Computed values

## nickel ditelluride, (101̄0)-oriented film, roughly 10 Å in thickness, outermost Te sites occupied by Cl
PBEsol results
mean density of states in a window of roughly ±0.2 eV centred on E_F: 0.535 states/eV per atom

## SnSi₂Ge₃(010) surface in Imm2, 6.1-Å-thick slab passivated with hydrogen
HSEsol results
calculated bandgap: 1.57 eV

## AuAlO2 in R-3m, F substituting for O, 1 in 14
PBE results
lattice constant a: 2.916 Å
c-axis length: 19.06 Å
mean distance between the dopant and its 4 nearest neighbours: 2.127 Å
change in cell volume per atom: 1.955 %

## PdHfSi(010) surface in Pnma, 9.7 Å thick
PBE results
avg. NN distance r_NN: 2.549 Å
slab thickness d between the centres of the outermost atoms: 8.046 Å
shortest interatomic distance: 2.407 Å

## zinc metastannate(001) surface in C2/m, 11.8 Å thick
PBE+U results
IP: 7.82 eV

## BiSbSTe2, neutral Sb-on-Te antisite (next to 2 Bi and 1 Sb) in a sheet, 20-atom cell
optB88-vdW results
remark: doubtful
E_vac − E_F: 5.41 eV

## NbTaMo₂O₈ in Cmm2
LDA results
mean Nb–neighbor distance (6 nearest neighbors): 2.041 Å

## Sb₄SSe₂Te₃, Bi incorporated on the Se sublattice (6-fold site) in a sheet, 1/4 substitution
LDA results
remark: doubtful
net spin magnetisation per cell: 0.333 μ_B
maximum spin magnetic moment on a single atom: 0.121 μ_B

## YPtSb in F-43m, (110) surface, 9.2 Å film
r2SCAN results
E_vac − E_F: 3.55 eV

## Ni3S4 in I41/amd, Mg substituting for Ni (6-fold site), 1 in 12
PBEsol results
substitution energy E_sub: -0.43 eV

## BiNbLi₂O₆ in R3, Re incorporated on the Nb sublattice, 1/4 substitution
PBEsol results
lattice constant a: 5.367 Å
c-axis length: 14.22 Å
mean distance between the dopant and its 6 nearest neighbours: 1.914 Å
change in cell volume per atom: 1.427 %

## HfTe2 in P-3m1, sheet, 4 layers
optB88-vdW results
calculated bandgap: 0.00 eV

## TiTaSiGe in Cm, (010) surface, 5.3 Å film
PBEsol results
E_vac − E_F: 4.23 eV

## Mg₂CaSb₂(0001) surface in P3̄m1, 7.5 Å thick
PBEsol results
IP: 4.02 eV

## Hg3Bi2S2Cl8 in C2/m
rVV10 results
atomic volume: 27.4 Å^3/atom
measured: volume 26.40 Å³/atom (293 K, diffraction)

## hafnium germanate(010) surface in Cmmm, 10.0 Å thick
PBE results
electron affinity: 6.08 eV

## Sb₄Se₃Te₃ in Pm
PBE+D3(BJ) results
atomic volume: 28.8 Å^3/atom

## Ga₂InAsSb₂ in P3m1, neutral As-on-Ga antisite defect (next to 4 Sb), relative to the pure elements, supercell of 24 atoms
LDA results
remark: doubtful: it includes the strain energy of another functional's geometry
formation energy: 1.27 eV

## GaIn₄As₄Sb in R3m
PBEsol results
remark: without LO-TO splitting
top zone-centre optical mode: 245 cm⁻¹

## RuMnBe₄ in P6₃mc, neutral Be-on-Ru antisite defect, supercell of 36 atoms
PBE results
mean density of states in a window of roughly ±0.4 eV centred on E_F: 0.415 states/eV per atom
spin polarization near the Fermi level: 17.01 %
net spin magnetisation per cell: 16.91 μ_B
maximum spin magnetic moment on a single atom: 2.718 μ_B

## Ga₂Ge₂O₇(001) surface in C2/c, 4.6 Å thick
PBE results
calculated bandgap: 2.67 eV

## Fe4SeTe3 in Amm2, sheet, 2 layers
PBE+D3(BJ) results
total magnetic moment per atom: 0.98 μ_B/atom

## In2Te5 in I4/m, (100) surface, 12.0 Å film
TPSS results
electron affinity: 4.32 eV

## Pt₂GeSi(010) surface in P2₁/m, 7.3 Å thick
PBE results
E_vac − E_F: 4.71 eV

## MoRe₃S₅Se₃ in Pm
BLYP results
mean density of states in a window of roughly ±0.4 eV centred on E_F: 0.364 states/eV per atom

## Na₄Cl₃Br in Immm, Mg incorporated on the Na sublattice (site 1 of 3), 25% Mg-doped, under -0.75% (100) epitaxial strain
PBEsol results
remark: doubtful
net spin magnetisation per cell: 0.113 μ_B
maximum spin magnetic moment on a single atom: 0.019 μ_B

## BiSi₂TaO₈(100) surface in I4̄m2, 10.3 Å thick
PBE results
avg. NN distance r_NN: 1.736 Å
slab thickness d between the centres of the outermost atoms: 9.237 Å
shortest interatomic distance: 1.605 Å

## δ-titanium dihydride(110) surface in Fm3̄m, 13.9 Å thick
AM05 results
mean density of states in a window of roughly ±0.2 eV centred on E_F: 0.532 states/eV per atom

## Ba3SrS6 in Imm2
PBEsol results
heat of formation: -1.70 eV/atom

## A-type yttria
PBEsol results
calculated lowest direct bandgap: 4.551 eV
measured: Y2O3 (Ia-3): band gap 5.6 eV (approximate)

## ZnSiS₃ in R3m, 2D sheet, layer count 3
optB88-vdW results
remark: doubtful
E_vac − E_F: 6.58 eV

## CrAl₃Cd₂S₈ in R3̄m
PBE results
atomic volume: 19.8 Å^3/atom